boron trichloride [P6_3/m, hexagonal], under 2 GPa pressure / PET-OMat-S+D3(BJ) (machine-learned potential) (remark: without LO-TO splitting) / highest zone-center phonon: 924 cm⁻¹
Cu2ZnGeTe4 [I-4] / DFT-PBEsol (remark: without LO-TO splitting) / highest zone-center phonon: 212 cm⁻¹
Ba1 Mg1 P2 Sr1 [Cmc2_1, orthorhombic] / DFT-PBEsol (remark: without LO-TO splitting) / highest zone-center phonon: 312 cm⁻¹
L12 Ni3Sn, (001) biaxial strain, ε = +1.5% / HSE12 (remark: without LO-TO splitting) / highest zone-center phonon: 255 cm⁻¹
Al1 Mn2 Mo1 [Fm-3m, cubic], (001) biaxial strain, ε = -4.5% / DFT-PBEsol (remark: without LO-TO splitting) / highest zone-center phonon: 401 cm⁻¹
Cu4 In1 Sc1 [F-43m, cubic], +2.4% strain along [001], no Poisson relaxation / DFT-HSE06 (remark: without LO-TO splitting) / highest zone-center phonon: 279 cm⁻¹
spinel germanium nitride, +2% strain along [001], no Poisson relaxation / DFT-PBEsol (remark: without LO-TO splitting) / highest zone-center phonon: 800 cm⁻¹; vs experimental value: unstrained Ge3N4 (Fd-3m): highest zone-centre phonon 854 cm⁻¹ (polycrystal, Raman)
Ag1 Pd10 Zn1 [C2/m, monoclinic] / MACE-MPA-0 (machine-learned potential) (remark: without LO-TO splitting) / highest zone-center phonon: 201 cm⁻¹
Ba4 Ge1 P1 [P4/mmm, tetragonal], under +3.6% shear between [110] and [001] / MACE-MPA-0 (machine-learned potential) (remark: without LO-TO splitting) / highest zone-center phonon: 150 cm⁻¹
Ba1 Rh2 Sb2 [I4/mmm, tetragonal] / DFT-r2SCAN (remark: without LO-TO splitting) / highest zone-center phonon: 214 cm⁻¹
Ba2 Ir2 Zn1 [Immm, orthorhombic] / PET-OMat-S (machine-learned potential) (remark: without LO-TO splitting) / highest zone-center phonon: 170 cm⁻¹
Ge2 Hf1 O8 Pb1 [Pmmm, orthorhombic] / DFT-r2SCAN (remark: without LO-TO splitting) / highest zone-center phonon: 785 cm⁻¹
Al2 As4 Ga5 Sb3 [R3m, rhombohedral], -1.5% biaxial (10-10) strain at constant perpendicular cell length / DFT-PBEsol (remark: without LO-TO splitting) / highest zone-center phonon: 375 cm⁻¹
Al3 Nb1 Pd2 [P4/mmm, tetragonal] / PET-OMAD-S (machine-learned potential) (remark: without LO-TO splitting) / highest zone-center phonon: 316 cm⁻¹
zinc-blende MgSe [F-43m], +1.5% biaxial strain in the (111) plane / DFT-PBEsol (remark: without LO-TO splitting) / highest zone-center phonon: 264 cm⁻¹
Br8 Hf1 Th1 [I-4m2, tetragonal], lattice parameters set to HfThCl8 values / DFT-HSE06 (remark: without LO-TO splitting) / highest zone-center phonon: 276 cm⁻¹